According to SevenNet-l3i5+D3(BJ) (machine-learned potential), monoclinic Ge2CO6 (C2) (ε_biax = +1.6% in the (001) plane, all other strains zero) has an elastic strain energy of 2.721 meV/atom and an avg. in-plane stress (+ = tension) of 2.329 GPa.

At the DFT (LDA) level, a nanosheet of ZrSnSe4 shows a formation enthalpy of -0.72 eV/atom.

According to PBE+D3(BJ), Mo2Se3Te (P3m1) (-1.2% uniaxial strain along [11-20]) has a mean transverse strain ε_trans of 0.222 %.

At the DFT-PBE level, tetragonal Fe3Co2Ni (P4/mmm) (ε_biax = +1% in the (100) plane, all other strains zero) shows a magnetic moment of 2.09 μ_B/atom.

According to SCAN, face-centered cubic aluminum has an atomic volume of 16.1 Å^3/atom. In the lab, Al (Fm-3m) shows a volume of 16.41 Å³/atom (diffraction).

According to DFT-HSE06, hexagonal stannic oxide (P6222) has a calculated minimum vertical band gap of 3.513 eV. In experiments on SnO2 (rutile, P42/mnm), the band gap is 3.8 eV (powder, UV-vis-NIR diffuse reflectance).

At the DFT (LDA) level, orthorhombic PbTiO4 (Cmmm) (+1.2% equibiaxial strain in (001)) shows an atomic volume of 12.1 Å^3/atom.

According to DFT (LDA), cubic LiIrGa2 (Fm-3m) has a N(E) within ~0.2 eV of E_F of 0.402 states/eV per atom and a mean Fermi speed of 7.960 10⁵ m/s.